Computed values

In2Cu (space group Cmmm) / DFT-PBEsol / volume 20 Å^3/atom
In4SeS3 (space group P1), +1.5% biaxial strain in the (001) plane / PET-OMAD-S+D3(BJ) (machine-learned potential) / volume 22 Å^3/atom
PbBi (space group C2/m), -1.6% biaxial strain in the (001) plane / DFT-PBE / volume 35 Å^3/atom
SiC (space group Cm), +1.6% uniaxial strain along [010] / MACE-MPA-0 (machine-learned potential) / volume 11 Å^3/atom [expt.: unstrained SiC (R3m): volume = 10.33 Å³/atom (diffraction)]
Ni5Fe2Mn (space group C222), (001)-plane biaxial strain: +1% / DFT-PBEsol / volume 11 Å^3/atom
GeSn2N4 (space group P2_1/m), (001)-plane biaxial strain: +1% / PET-OMat-S (machine-learned potential) / volume 16 Å^3/atom
LuCs3F3Br3 (space group R3m), under 1 GPa / PET-OMat-S (machine-learned potential) / volume 32 Å^3/atom
ordered Si0.5Ge2.5C (space group P3m1) / vdW-DF / volume 19 Å^3/atom
Ba3TaSn2O9 (space group P4/mmm) / MACE-MPA-0 (machine-learned potential) / volume 15 Å^3/atom
Nb2Ru2ZrN5 (space group Imm2), under 10 GPa / MACE-MPA-0 (machine-learned potential) / volume 11 Å^3/atom
PbCsI2Br (space group Pmmm), relaxed from Pmmm / DFT-PBEsol / volume 44 Å^3/atom [expt.: PbCsI2Br (P21/m): volume = 48.16 Å³/atom (295 K, diffraction)]
ordered Ge0.5Si0.5O2 (space group P2_1), uniaxial [100] strain of -1.5% / SevenNet-l3i5 (machine-learned potential) / volume 15 Å^3/atom